DFT results

r²SCAN gives PtRhCo2 (R-3m) a computed E_gap of 0.00 eV.
LDA predicts that Mo₃ReS₄Se₄ (Pm, monoclinic) has a computed E_gap of 0.00 eV.
GGA-PBEsol predicts that SnPbSeTe (P4/mmm, tetragonal) (-3% axial strain in the [001] direction) has a mean transverse strain ε_trans of 0.141 %.
As measured, CsLiH4SO5 (Cm) has a volume of 12.84 Å³/atom (diffraction). GGA-PBE predicts that CsLiH₄SO₅ (Cm, monoclinic) has a V/N of 13.3 Å3/atom.
PBEsol0 gives GaYBN₃ (P3m1, trigonal) a computed E_gap of 3.24 eV.
Measurements on WP2 (C2/m) at ambient pressure find a volume of 14.60 Å³/atom (diffraction). r²SCAN predicts that WP₂ (tungsten phosphide) (C2/m, monoclinic) (P = 1.5 GPa) has a V/N of 14.6 Å3/atom.
LDA predicts that intermetallic LaAl₆ (Pm3̄m, cubic) has a V/N of 30.2 Å3/atom.
PET-OMat-S (machine-learned potential) predicts that W₂VN₃ (tungsten vanadium nitride) (P6̄, hexagonal) has a Voigt–Reuss–Hill shear modulus of 101.5 GPa, a Hill-averaged Young's modulus of 274.0 GPa, a single-crystal elastic constant C11 of 409.9 GPa, a single-crystal elastic constant C12 of 274.8 GPa, a single-crystal elastic constant C13 of 183.5 GPa and a single-crystal elastic constant C33 of 633.5 GPa.